At the PBE level, LaYO3(11-20) surface in P-3m1, #164 (5.6 Å thin film) (remark: doubtful: the cell's symmetry or starting geometry may have kept it from a lower structure) shows a calculated band gap of 2.33 eV.
According to PBE0@PBE, CaZnF4(010) surface in Cmmm, #65 (3.5 Å thin film) has a calculated band gap of 6.70 eV.
In the lab, PtS2 (P-3m1) shows an optical gap of 1.6 eV (nanostructure, 1 layer). According to LDA (VWN), a two-dimensional structure of PtS2 in P-3m1, #164 (number of layers: 4) has a calculated band gap of 0.34 eV.
At the PBE level, the (11-20) surface of TiTaSi2 in R-3m (5.4 Å film) shows a calculated band gap of 0.00 eV.
At the r²SCAN level, Na6ZnSn2 in C2/m, #12 (remark: doubtful: so small a gap may close between the k-points) shows a calculated band gap of 0.09 eV.
As measured, WMoS4 (alloy, P63/mmc) has a band gap of 2.2 eV (1 layer, 300 K, scanning tunnelling spectroscopy). At the HSE06 level, a sheet of WMoS4 in Pmma (2 layers) shows a calculated band gap of 1.82 eV.
According to LDA, Nb6PbSi in Pm-3, #200 has a calculated band gap of 0.00 eV.
In experiments on BN (P-6m2), the optical gap is 6.04 eV (deep-UV cryogenic micro-photoluminescence of the exciton). According to HSE03, BN in P-6m2, #187 (remark: doubtful: the step to a band edge, which was taken from another method's bands, may not hold here) has a calculated band gap of 5.44 eV.
At the PBE level, Li2AgBr3(010) surface in C2/m, #12 (18.0 Å thin film) shows a calculated band gap of 2.45 eV.
In the lab, bulk Sn (α (gray tin), Fd-3m) shows a band gap of 0.0 eV (zero-gap). According to LDA, bct Sn(110) surface in I4/mmm, #139 (5.0 Å thin film) has a calculated band gap of 0.00 eV.
According to revPBE+D3(BJ), ordered Al1.5Ga0.5PN in Cmc21, #36 has a calculated band gap of 0.31 eV.
According to PBEsol, ZnWO4 in P2/c has a calculated band gap of 2.80 eV.
As measured, CdTe (P63mc) has a band gap of 1.47 eV (film, UV-Vis absorption). At the PW91 level, wurtzite CdTe in P63mc shows a calculated band gap of 0.69 eV.
According to r²SCAN, a (11-20) film of AgAl3 (about 10 Å thick, with Mg for the outermost Ag) has a calculated band gap of 0.00 eV.
According to PBEsol+D3, LiNa2AgO2 in C2/c, #15 has a calculated band gap of 1.69 eV.
At the rev-vdW-DF2 level, TiSnS4 in C2/m, #12 shows a calculated band gap of 0.00 eV.